| formula | space group | system | method | remark | result | expt. |
|---|---|---|---|---|---|---|
| Y4Ir2Pd | R-3m | - | rMS-RPBEl | - | density of electronic states g(E) within roughly 0.2 eV on either side of the Fermi level 0.491 states/eV per atom | - |
| hexagonal Hf2Mn3Fe(10-10) slab | P63/mmc, #194 | 12.5 Å film | r2SCAN+rVV10 | - | surface energy 2.23 J m⁻² | - |
| triclinic LiC2HO2(010) slab | P-1, #2 | 9.4 Å film | DFT (r2SCAN) | - | geometric slab thickness excluding atomic radii 7.737 Å; smallest interatomic separation 1.084 Å | - |
| trigonal HgZn2S2Se(11-20) slab | P3m1, #156 | 9.9 Å film | DFT (PBEsol) | - | ionization potential 5.72 eV | - |
| orthorhombic TiPt5Au3 | Imm2, #44 | - | hybrid DFT (HSE06) | - | cell volume per atom 15.8 Å3/atom | - |
| orthorhombic CaMg2Bi2 | Fmmm, #69 | - | hybrid DFT (HSE06) | - | cell volume per atom 29.6 Å3/atom | CaMg2Bi2 (P-3m1): volume = 29.57 Å³/atom (173 K, diffraction) |
| half-Heusler ZrNiBi | - | Fe atom occupying a Ni lattice site (Fe_Ni), 1 in 8 | DFT (r2SCAN) | - | ΔE_sub 0.16 eV | - |
| cubic ordered ZrRhSb0.75As0.25 | P-43m, #215 | - | PET-MAD-S 1.6 (machine-learned potential) | - | enthalpy of formation -1.13 eV per atom | - |
| trigonal Ni3Ga2Al | P-3m1, #164 | - | SevenNet-0 (machine-learned potential) | - | cell volume per atom 12.2 Å3/atom | - |
| orthorhombic Hg5O4Br2 | Ibam, #72 | Al atom occupying a Hg lattice site (Al_Hg) (site 1 of 3), 1 in 20 | r2SCAN+D4 | - | ΔE_sub -5.58 eV | - |
| tetragonal Y4RuPt3(110) slab | P4/mmm, #123 | 12.1 Å film | DFT (r2SCAN) | - | electron work function 3.40 eV | - |
| trigonal Hf3AuCu2Zn3 | P31m, #157 | Sc atom occupying a Hf lattice site (Sc_Hf), 1 in 9 | DFT (r2SCAN) | - | a 6.952 Å; cell length c 3.531 Å; avg. dopant–NN distance (11 neighbors) 2.895 Å; volumetric strain based on volume per atom 0.268 % | - |
| TaCo7 | Fm-3m | Mo substituting for Ta, 1 in 4 | DFT (r2SCAN) | doubtful | total magnetic moment per cell 38.53 μB | - |
| triclinic Sn3GeRuP4 | P1, #1 | - | hybrid DFT (HSE06) | - | calculated electronic band gap 1.43 eV | - |
| Ba2LaTaO6 | R-3 | Hf substituting for La, 1 in 4 | r2SCAN+rVV10 | - | calculated widest DOS gap near the Fermi level E_F 3.748 eV; calculated gap between the highest occupied and lowest unoccupied levels 0.000 eV | - |
| WSi2O6 | C2/c | Fe substituting for W, 1 in 4 | DFT (PBEsol) | - | density of electronic states g(E) within roughly 0.4 eV on either side of the Fermi level 0.202 states/eV per atom; spin polarization around the Fermi energy -51.73 %; total magnetic moment per cell 4.014 μB; largest atomic spin magnetic moment 3.626 μB | - |
| MgGe2I6 | P-1 | neutral Mg interstitial, 36-atom cell, from the pure elements | hybrid DFT (HSE06) | doubtful: it includes the strain energy of another functional's geometry | energy of formation 0.18 eV | - |
| orthorhombic CsI2Br | Pnma, #62 | neutral Br vacancy (V_Br), 32-atom cell, from the pure elements | DFT (PBEsol) | - | energy of formation 1.51 eV | - |
| orthorhombic La4GaSn3 | Pmm2, #25 | Si atom occupying a Ga lattice site (Si_Ga), 1 in 4 | DFT (r2SCAN) | - | density of electronic states g(E) within roughly 0.4 eV on either side of the Fermi level 0.760 states/eV per atom | - |
| triclinic Sr3PdGa3 | P-1, #2 | neutral Pd vacancy (V_Pd), 28-atom cell | DFT (r2SCAN) | - | density of electronic states g(E) within roughly 0.4 eV on either side of the Fermi level 0.660 states/eV per atom | - |
| monoclinic Hf2SnS4Se2 | Cm, #8 | - | HSE06+D3 | - | average interlayer spacing 6.213 Å | - |
| monoclinic ordered AlP0.375As0.5Sb0.125 | Pm, #6 | neutral Sb vacancy (V_Sb), 64-atom cell | DFT (PBEsol) | doubtful: the moment doesn't fit the electron count, so bands are partly filled on this k-mesh | total magnetic moment per cell 0.745 μB; largest atomic spin magnetic moment 0.059 μB | - |
| tetragonal PdSn4(100) slab | P4/nbm, #125 | 12.9 Å film | HISS | - | calculated electronic band gap 0.00 eV | - |
| monoclinic Cd3In2GeO8 | Cm, #8 | neutral Cd-on-In antisite (Cd_In) (6-fold site), 28-atom cell, from the pure elements | hybrid DFT (HSE06) | doubtful: it includes the strain energy of another functional's geometry | energy of formation 3.54 eV | - |